DFT results

tetragonal LiBGeO4 [I-4]
functional: DFT-LDA
electron effective mass m*: 0.63 m₀

wurtzite boron phosphide, at 8 GPa
functional: PBE+D3(BJ)
electron effective mass m*: 0.34 m₀
experiment: BP (zincblende, F-43m) at ambient pressure: electron mass 0.67 m_e (300 K)

cubic lithium iodide (LiI) [Fm-3m], (001)-plane biaxial strain: -0.75%
functional: DFT-LDA
remark: doubtful
electron effective mass m*: 0.57 m₀

cubic Rb2NaRhF6 [Fm-3m], lattice fixed to that of K2NaRhF6
functional: DFT (PBEsol)
electron effective mass m*: 1.83 m₀

tetragonal RbInTe2 [I4/mcm]
functional: WC
electron effective mass m*: 0.28 m₀

cubic strontium fluoride [Fm-3m], (110)-plane biaxial strain: +1.5%
functional: WC
electron effective mass m*: 0.51 m₀

zinc-blende AlAs [F-43m]
functional: DFT (PBEsol)
electron effective mass m*: 0.31 m₀
experiment: electron mass 0.71 m_e (zinc blende, density-of-states)

calcite LuBO3 [R-3c]
functional: vdW-DF-cx
electron effective mass m*: 0.46 m₀

tetragonal MgPb2S2Se [I4/mmm]
functional: DFT (PBEsol)
remark: doubtful
electron effective mass m*: 0.24 m₀

tetragonal Sr2MoWO8 [I-4]
functional: DFT (PBE)
remark: doubtful
electron effective mass m*: 3.32 m₀

tetragonal ordered Mg0.5Zn0.5Te [P-4m2], +1% biaxial strain in (001), no Poisson relaxation
functional: WC
electron effective mass m*: 0.12 m₀

cubic zinc sulphide (ZnS) [F-43m], lattice fixed to that of ZnSe
functional: rSCAN
electron effective mass m*: 0.17 m₀
experiment: unstrained ZnS (F-43m): electron mass 0.2 m_e (infrared cyclotron resonance in pulsed fields)

LiPN2 [I-42d], -1% uniaxial strain along [100]
functional: DFT (PBE)
electron effective mass m*: 0.44 m₀

trigonal TiSiC2 [P3m1], +2% uniaxial deformation along [0001]
functional: DFT (PBEsol)
remark: doubtful
electron effective mass m*: 0.29 m₀

rock salt potassium iodide
functional: DFT (PBEsol)
electron effective mass m*: 0.32 m₀
experiment: electron mass 0.536 m_e (polaron mass, cyclotron resonance)

ScAlN2 [P3m1]
functional: DFT (PBEsol)
electron effective mass m*: 1.07 m₀